Computed values

Pd<sub>5</sub>NiGe<sub>4</sub> (Pm, #6), uniaxially strained by -0.75% along [100]
functional: r2SCAN
density of states within about 0.2 eV of the Fermi energy: 0.190 states/eV per atom
energy difference ΔE with respect to the unstrained lattice: 0.118 meV atom⁻¹
uniaxial stress (+ tensile, − compressive): -0.508 GPa

zinc-blende CdSe (F-43m), +0.8% biaxial strain in the (110) plane
functional: mBEEF
volume: 29.6 Å³ per atom
observed: unstrained CdSe (P63mc): volume = 28.05 Å³/atom (diffraction)

Ta<sub>4</sub>Mo<sub>3</sub> (I4mm, #107)
functional: PET-OMAD-S (machine-learned potential)
remark: without LO-TO splitting
highest optical phonon frequency at Γ: 253 1/cm

Pd3CoPtNi5 (Pm)
functional: PBEsol
mean Pd-site bond distance (CN = 12): 2.608 angstrom